Calculated properties

LaMo4CN4 (P4/mmm), no spin by DFT-r2SCAN => formation energy per atom -0.57 eV/atom
Ba3SrO4 (Pm-3m) by G0W0 from r2SCAN => minimum direct G0W0 band gap (r2SCAN starting point) 4.05 eV, direct QP gap minus fundamental QP gap (G_0W_0 from r2SCAN) 0.00 eV
BaMn₂O₈P₂ (R-3) by r2SCAN+U => formation energy per atom -2.71 eV/atom
Ba₂CuO₆Re (I4mm) by DFT-r2SCAN => density 7.54 g/cm³, energy above the convex hull of competing phases -11 meV/atom, E_coh per atom 5.51 eV/atom
Ba₂Ge (Fm-3m) by r2SCAN+rVV10 => net magnetization 0.00 μB/atom
MgPd2Cd (P4/mmm), no spin by DFT-r2SCAN => elastic shear modulus 45 GPa, elastic modulus 120 GPa
calcium zirconium borate (CaZr(BO₃)₂) (P6₃/m) by DFT-r2SCAN => density 3.59 g/cm³, energy above the convex hull of competing phases 27 meV/atom, E_coh per atom 6.87 eV/atom
AgH₂Zr₂ (I4/mmm) by rev-vdW-DF2 => net magnetization 0.00 μB/atom
epsilon-iron oxyhydroxide by r2SCAN+rVV10 => bulk modulus B 145 GPa [observed: bulk modulus 135 GPa (synchrotron X-ray diffraction)]
H₄K₂Mg (I4/mmm) by DFT-r2SCAN => cell volume per atom 15.5 Å3/atom [observed: volume 15.82 Å³/atom (diffraction)]
NbSiTc₂ (Fm-3m) by DFT-r2SCAN => density 9.10 g/cm³, energy above the convex hull of competing phases 26 meV/atom, E_coh per atom 6.40 eV/atom, DOS at the Fermi level 0.65 per eV per atom
BiBO3 (R-3c) by DFT-r2SCAN => calculated VBM–CBM gap 3.01 eV
BrI₃SiSr₄ (C2/m) by r2SCAN+rVV10 => formation energy per atom -1.54 eV/atom
CuK₆O₈Si₂ (P-1) by DFT-r2SCAN => formation energy per atom -2.19 eV/atom
Hg₃Rb₂S₄ (Ibam) by DFT-r2SCAN => calculated VBM–CBM gap 2.10 eV
CdVO3 (Pnma) by r2SCAN+rVV10 => formation energy per atom -2.16 eV/atom
CdCoCs₂O₄ (P2₁/m) by r2SCAN+U => calculated VBM–CBM gap 1.66 eV
SrMgZnN2 (P-3m1) by HSEsol => calculated VBM–CBM gap 2.17 eV
CrMoO₄ (I4₁md) by r2SCAN+U => net magnetization 0.67 μB/atom
TlRhSnBr6 (C2) by DFT-HSE06 => calculated direct band gap 2.08 eV
BrCuHgS (Pmma) by r2SCAN+D4 => density 6.60 g/cm³, energy above the convex hull of competing phases 26 meV/atom [observed: BrCuHgS (orthorhombic): density 6.6 g/cm³ (298 K, calculated from X-ray cell)]
CrSb₃ (Im-3) by r2SCAN+rVV10 => formation energy per atom -0.05 eV/atom
AlCdInTe₄ (I-4) by DFT-r2SCAN => calculated direct band gap 1.31 eV
GdAg2 (Imma) by r2SCAN+rVV10 => maximum magnetic moment on an individual atom 7.27 μ_B, magnetization 1.37 T, unsigned degree of spin polarisation at EF 9 %, energy by which FM order is favored over the best competing order 5 meV per magnetic atom
Cr2SI2 (Fddd) by r2SCAN+rVV10 => splitting between majority- and minority-spin CBMs 0.41 eV
Heusler AlMnNi₂ by DFT-r2SCAN => maximum magnetic moment on an individual atom 3.52 μ_B, magnetization 0.98 T
CuPtSc (P-62m) by DFT-r2SCAN => formation energy per atom -0.80 eV/atom
F₅Fr₂HgRb (Pmc2₁) by DFT-HSE06 => calculated direct band gap 3.96 eV
K3ReO2(CN)4 (P-1) by DFT-r2SCAN => density 2.72 g/cm³, E_coh per atom 5.31 eV/atom
Cl₄Li₂Ti (Imma) by DFT-r2SCAN => cell volume per atom 20.5 Å3/atom
double perovskite CaO₆Sr₂U by DFT-r2SCAN => cell volume per atom 15.2 Å3/atom
Al₅AuY₃ (P-62m) by DFT-r2SCAN => calculated VBM–CBM gap 0.00 eV